Calculated properties

In experiments on Bi4O7 (P-1), the band gap is 1.89 eV (optical gap quoted from earlier work). When Bi4O7 (P-1) is calculated with DFT (r2SCAN), the computed E_g is 1.52 eV. When CaCo₂SiGa (I4mm, no. 107) is calculated with HISS, the computed E_g is 0.00 eV. We ran GW (G0W0 from r2SCAN) on WLiRbO₄ (I4̄, no. 82) (using the CsLiWO₄ cell parameters) and found that its computed E_g is 6.90 eV. We ran DFT-PBEsol on MoHfTiC₃ (Imm2, no. 44) and found that its computed E_g is 0.00 eV. We ran DFT-PBEsol on IrCa₂B (R3m, no. 160) and found that its computed E_g is 0.00 eV. When BaZrPt (P4/nmm) is calculated with HISS+SOC, the computed E_g is 0.00 eV. When Cu₃AsTe₄ (I4̄2m, no. 121) (-1% [100] uniaxial strain) is calculated with HISS, the computed E_g is 0.00 eV. When Ni2Cd3 (P-3m1) is calculated with hybrid DFT (HSE06), the computed E_g is 0.00 eV. We ran BEEF-vdW on TiRuIrAl (F-43m) and found that its computed E_g is 0.15 eV. We ran hybrid DFT (HSE06) on Nb5W (C2/m) and found that its computed E_g is 0.00 eV. We ran DFT (r2SCAN) on ordered Al₀.₅Ga₀.₅N (P3m1, no. 156) (m/n superlattice, m = 2, n = 2) and found that its computed E_g is 3.27 eV. When MgB2GeN4 (I-42m) (+2.4% uniaxial strain along [100], other dimensions held) is calculated with hybrid DFT (HSE06), the computed E_g is 4.35 eV.